orthorhombic As2Ca [Pnma], (010) facet, 7.6 Å thick / PET-OMAD-S (machine-learned potential) / surface formation energy 0.56 J/m²
orthorhombic BaZnOS (barium zinc oxysulfide) [Pca21], (100) facet, 6.2 Å thick / PBEsol / electron affinity (EA) 1.98 eV
monoclinic NNbO3Zr [P21], (100) facet, 10.0 Å thick / HSE06 / mean nearest-neighbour (NN) spacing 1.974 angstrom / z_max − z_min of the slab's atomic positions 9.250 angstrom / closest atom–atom distance 1.836 angstrom
monoclinic Pb6S3SeTe2 [C2] / PET-OMAD-S (machine-learned potential) / maximum zone-centre phonon frequency ω_max of the modelled cell 181.3 cm^-1 / ΔH_mix relative to Pb3S2Te (Immm) and Pb3Se2Te (Immm) 0.879 meV/atom
LaAgSe2O8 [P-3m1] / SevenNet-0 (machine-learned potential) / atomic volume 17.3 Å³ per atom
Na3GaF6 [R-3], Zn substituting for Ga, 1 in 4 / BEEF-vdW (remark: doubtful: it includes the strain energy of another functional's geometry) / substitution energy E_sub 4.14 eV
tetragonal Bi3CuHf2 [P-4m2] / r2SCAN / electronic density of states near the Fermi level (within about 0.4 eV) 0.531 states/eV per atom
orthorhombic F7In2K [Cmmm] / PET-MAD-S 1.6 (machine-learned potential) / atomic volume 15.0 Å³ per atom [experiment: F7In2K (P21/m): volume = 14.44 Å³/atom (diffraction)]